1. Mo3TeSe5, sheet: DFT-PBE (remark: doubtful) EA 3.98 eV
2. defect chalcopyrite ZnAl2Se4: SevenNet-0 (machine-learned potential) volume per atom 25.0 Å^3/atom; vs measured: volume = 23.58 Å³/atom (diffraction)
3. body-centered cubic K: MACE-MPA-0 (machine-learned potential) volume per atom 74.8 Å^3/atom; vs measured: volume = 71.77 Å³/atom (66 K, diffraction)
4. Al4P3As [No. 38], point defect Pb_Al (next to 2 As and 2 P), doped with 12.5% lead: DFT (LDA) calculated occupied-unoccupied gap 0.000 eV
5. In2TeSe [No. 8], freestanding sheet, thickness 1 layer: HSE06@PBE calculated smallest valence-to-conduction band gap at the same k-point 2.130 eV
6. MgCd4Se3Te2 [No. 8]: PBE0@PBE calculated widest band gap in the vicinity of the Fermi level 2.259 eV, calculated occupied-unoccupied gap 2.259 eV
7. In3NAsSb [No. 156]: DFT-PBE lowest ω_opt(Γ) (< 0 if imaginary) 31.06 cm-1
8. In4AlGaP4As2 [Cm]: revPBE enthalpy of formation -0.33 eV atom⁻¹